Task: estimate the WC result for cubic CaSiO3 perovskite in Pm-3m (-1.5% biaxial strain in the (001) plane).
Answer: volume 9.1 Å³ per atom
As measured, unstrained CaSiO3 (P-1) has a volume of 13.23 Å³/atom (diffraction).

Task: estimate the HSE06+D3 result for SrPtCl6 in R-3m (remark: doubtful: it relaxed to a cell whose proportions differ from the given one's by over 8%).
Answer: computed smallest direct gap 3.155 eV and hole mass (harmonic mean over directions) 2.335 m_e